First-principles data

Within HSE06@PBE, trigonal LuLaO<sub>3</sub> (space group P3m1) is found to have a calculated smallest direct gap of 6.300 eV. Experimentally, LuLaO3 (Pnma) has an optical gap of 5.6 eV (at an unstated temperature, on a single crystal). scheelite-type SmAsO<sub>4</sub> (-3.6% uniaxial deformation along [100], cell otherwise fixed) was studied in PBEsol, where its calculated band gap equals 0.0 eV. cubic NbC (space group Fm-3m) (lattice fixed to that of HfC) was studied in PBEsol, where its elastic constant C44 equals 154.3 GPa, its Poisson's ratio (Hill average) equals 0.191, its longitudinal speed of sound in a polycrystal equals 7.833 km/s, its transverse speed of sound in a polycrystal equals 4.841 km/s and its elastic Debye temperature equals 690.4 K. In the lab, unstrained NbC (Fm-3m) shows a Poisson's ratio of 0.22 (298 K) and a Debye temperature of 761 K (calorimetric, per gram-atom of alloy, low-temperature heat capacity). In the lab, unstrained NbC (rock salt, Fm-3m) shows a C44 of 150 GPa (single crystal). Within PBE+U, tetragonal V<sub>4</sub>Rb<sub>2</sub>O<sub>9</sub> (space group P4<sub>2</sub>/m) is found to have a magnetic moment of 0.3 μB/atom. rhombohedral Zr<sub>3</sub>Si<sub>3</sub>N<sub>8</sub> (space group R3) was studied in PET-OMat-S+D3(BJ) (machine-learned potential), where its elastic constant C44 equals 74.14 GPa. double perovskite MoMgSr<sub>2</sub>O<sub>6</sub> (space group I4/m) was studied in PET-OMat-S (machine-learned potential), where its volume equals 13 Å³/atom. When MoMgSr2O6 (P-1) is measured, the volume is 12.27 Å³/atom (diffraction). cubic Fe (space group Im-3m) (-0.8% (001) biaxial strain) was studied in LDA, where its density of states within about 0.2 eV of the Fermi level equals 1.038 states/eV per atom, its mean Fermi velocity equals 4.204 10⁵ m/s, its spin polarisation near the Fermi level equals 30.13 %, its largest spin moment on one atom equals 1.935 μB, its energy relative to the unstrained cell equals 1.453 meV/atom and its mean in-plane stress, positive in tension equals -2.640 GPa. In the lab, unstrained Fe (bcc, Im-3m) shows an ordered moment of 2.2 μB (for Fe, 0 K, neutron diffraction). orthorhombic ordered Sn<sub>0.75</sub>Si<sub>0.25</sub>C (space group Amm2) (Imm2 configuration) was studied in PBE, where its formation energy equals 0.6 eV/atom. Within LDA, WRu2 (space group P-3m1) is found to have a density of states within about 0.2 eV of the Fermi level of 0.908 states/eV per atom and a mean Fermi velocity of 3.915 10⁵ m/s. L10 FeNi (space group P4/mmm) (-3% (001) biaxial strain) was studied in EAM (force field), where its volume equals 10 Å³/atom. In experiments on unstrained FeNi (P4/mmm), the volume is 11.49 Å³/atom (diffraction). SnGe2Si2 (space group R3m) was studied in r²SCANh, where its calculated band gap equals 0.5 eV. tetragonal Hg<sub>2</sub>CaAs<sub>2</sub> (space group I4/mmm) was studied in PBE+D3(BJ), where its density of states within about 0.2 eV of the Fermi level equals 0.446 states/eV per atom.